When trigonal ordered Sn0.25Ge1.75C in P3m1, trigonal is calculated with PET-MAD-S 1.6 (machine-learned potential), the formation enthalpy is 0.59 eV/atom.
We ran PBE+D3(BJ) on trigonal ordered Cd0.5Zn0.5S0.5Se0.5 in P3m1, trigonal (ε_biax = +2.4% in the (0001) plane) and found that its volume per atom is 24.5 A^3/atom.
When SnO2 in P42/nmc is calculated with DFT (PBEsol) (remark: doubtful), the volume per atom is 11.4 A^3/atom. When SnO2 (P42/mnm) is measured, the volume is 11.92 Å³/atom (diffraction).
When orthorhombic ordered Hf0.25Zr0.5Ti0.25Se2 in Amm2, orthorhombic is calculated with SevenNet-l3i5 (machine-learned potential), the volume per atom is 27.2 A^3/atom.
When 1T-hafnium diselenide in P-3m1, trigonal is calculated with PBE+D3(BJ), the computed band gap Eg is 0.27 eV. As measured, it has a band gap of 1.13 eV.
We ran SevenNet-l3i5 (machine-learned potential) on rhombohedral ScBN2 in R3m, rhombohedral (remark: without LO-TO splitting) and found that its highest optical phonon frequency at Γ is 1026 cm⁻¹.
When tetragonal SnCuO2 in P4mm, tetragonal is calculated with DFT-LDA (remark: doubtful: it relaxed to a cell whose proportions differ from the given one's by over 8%), the volume per atom is 13.9 A^3/atom.
We ran DFT (PBE) on monoclinic ordered MgGe0.5Sn0.5O3 in Cc, monoclinic (ε_biax = +0.5% in the (100) plane) and found that its volume per atom is 13.3 A^3/atom.
We ran GW (G0W0@PBE) on orthorhombic Ca3PSb in Pmm2, orthorhombic (-2.25% (010) biaxial strain, out-of-plane dimension fixed) and found that its computed band gap Eg is 0.84 eV.
When orthorhombic ordered CsAuI1.5Cl1.5 in Fmm2, orthorhombic (-3.6% strain along [001], no Poisson relaxation) is calculated with DFT (PBE), the average distance from each atom to its closest neighbor is 2.797 angstrom, the smallest first-neighbour distance of gold is 2.335 angstrom and the largest Au–ligand distance in the first coordination shell is 2.700 angstrom.
We ran r2SCAN meta-GGA on ZrTi3O8 in P2/m and found that its lattice parameter along the a axis is 4.653 angstrom, its b is 3.041 angstrom, its cell parameter along the c axis is 9.328 angstrom, its density is 4.564 g/cm^3, its average distance from each atom to its closest neighbor is 1.972 angstrom and its β (conventional cell) is 90.21 degrees.
We ran DFT (PBEsol) on hexagonal RbC8 (rubidium graphite) in P6/mmm, hexagonal (ε_biax = -2% in the (0001) plane) and found that its lattice parameter along the a axis is 4.859 angstrom, its density is 2.606 g/cm^3, its average distance from each atom to its closest neighbor is 1.597 angstrom, its smallest first-neighbour distance of rubidium is 3.157 angstrom, its largest Rb–ligand distance in the first coordination shell is 3.157 angstrom and its perpendicular strain ε⊥ along the (0001) normal is 1.645 %.
We ran DFT (PBE) on trigonal MgBe3O4 in P3m1, trigonal and found that its volume per atom is 8.3 A^3/atom.
When As2Se3 in R-3m is calculated with PBE+D3(BJ), the formation enthalpy is -0.13 eV/atom. Experimentally, As2Se3 (P21/c) has a formation enthalpy of -85.9 kJ/mol (at 298 K, by fluorine combustion calorimetry).
When monoclinic TaWSe4 in C2/m, monoclinic (+3% strain along [001], no Poisson relaxation) is calculated with PBE+D3(BJ), the average distance from each atom to its closest neighbor is 2.561 angstrom, the smallest first-neighbour distance of tantalum is 2.577 angstrom and the largest Ta–ligand distance in the first coordination shell is 2.613 angstrom.
We ran PET-OMat-S (machine-learned potential) on WCr2B3 in Amm2 (-2% biaxial strain in the (001) plane) and found that its E_strain is 12.83 meV per atom and its average in-plane stress (tensile positive) is -11.46 GPa.